DFT results

HSE06 hybrid DFT gives Au5 Mg1 Sr1 [I-4m2] a calculated band gap of 0.00 eV.
HSE06 hybrid DFT predicts that Ca5 Li3 Pt3 Sr1 [Cm] has a calculated band gap of 0.00 eV.
r2SCAN meta-GGA predicts that vacancy-ordered double perovskite rubidium hexabromotitanate(IV) has a calculated band gap of 1.77 eV.
DFT (PBEsol) gives Sr6AsP3 [Cm] a calculated band gap of 0.57 eV.
r2SCAN meta-GGA predicts that TaNbCr4 [I-4m2] has a calculated band gap of 0.00 eV.
HSE12s predicts that the (100) face of Ba8 Ca1 [I4/mmm] (12.8 Å film) has a calculated band gap of 0.00 eV.
HISS predicts that the (11-20) face of Al3 As5 B1 In1 [R3m] (5.9 Å film) has a calculated band gap of 0.79 eV.
rVV10 predicts that a two-dimensional structure of Hf2 S10 Sn1 Zr2 [C2/m] (1 layer) has a calculated band gap of 0.97 eV.
r2SCAN+rVV10 predicts that a sheet of Fe2Te [P-3m1] (2 layers) has a calculated band gap of 0.00 eV.
HSE06 hybrid DFT gives Ba3 O1 Si1 [I4/mcm] a calculated band gap of 0.38 eV. When Ba3 O1 Si1 (orthorhombic inverse perovskite, Pnma) is measured, the band gap is 0.62 eV (ceramic, 300 K, diffuse reflectance).
OFR2 predicts that Co3 Ru1 Ta2 [R-3m] has a calculated band gap of 0.00 eV.
optB86b-vdW predicts that the (100) face of Sn1 Te5 [P2/m] (5.5 Å film) (remark: doubtful: the gap is so narrow that the bands may be crossed or inverted) has a calculated band gap of 0.08 eV.
HSE06+D3 predicts that H1 Te2 V1 [R3m] has a calculated band gap of 1.27 eV.
HSE06 hybrid DFT gives the (100) face of Co4 Mn1 Ni4 [I4/mmm] (14.8 Å film) a calculated band gap of 0.00 eV.
AM05 gives Co3 Pd1 Si4 Zr2 [C222] a calculated band gap of 0.00 eV.
HSEsol predicts that ordered BaTa<sub>0.5</sub>Nb<sub>0.5</sub>O<sub>3</sub> [Fm-3m] has a calculated band gap of 0.00 eV.
DFT (PBEsol) predicts that the (10-11) face of Al1 Ga2 La4 [R-3m] (4.4 Å film) has a calculated band gap of 0.00 eV.
HSE06 hybrid DFT predicts that the (010) surface of CuClI [P-1] (11.7 Å film) (remark: doubtful: the run may have ended in a false, metastable or unconverged electronic or spin state) has a calculated band gap of 0.00 eV.
M05 predicts that Cs2Rh2Se3S [Cm] has a calculated band gap of 2.65 eV.
HSE06 hybrid DFT predicts that the (100) face of B2 C1 Ni2 Tb1 [I4/mmm] (5.2 Å film) has a calculated band gap of 0.00 eV.
HSE06 hybrid DFT predicts that alpha-BaCu<sub>2</sub>Se<sub>2</sub> has a calculated band gap of 1.80 eV. Experimentally, it has a band gap of 1.8 eV (powder, 295 K, diffuse reflectance).
HSE06+D3(BJ) predicts that Mo1 Nb1 Se6 W1 [Cm] has a calculated band gap of 0.00 eV.
r2SCAN meta-GGA gives a slab model of the (100) surface of Cu1 Hf1 Sc1 (about 8 Å thick, with Li for the outermost Cu) a calculated band gap of 0.00 eV.
HSE06 hybrid DFT predicts that the (100) face of Cu1 La1 O3 [Pbcm] (8.0 Å film) has a calculated band gap of 2.19 eV.